DFT results

PBE run on InAl3P2As2 [Pmm2], +1.6% uniaxial strain along [100] finished: calculated electronic band gap = 1.32 eV
HSE06@PBE run on ferroelectric LiNbO3 [R3c], -1.2% biaxial strain in the (11-20) plane finished: calculated electronic band gap = 5.45 eV; vs observed: unstrained LiNbO3 (ferroelectric, congruent, R3c): optical gap = 3.94 eV (UV-VIS absorption)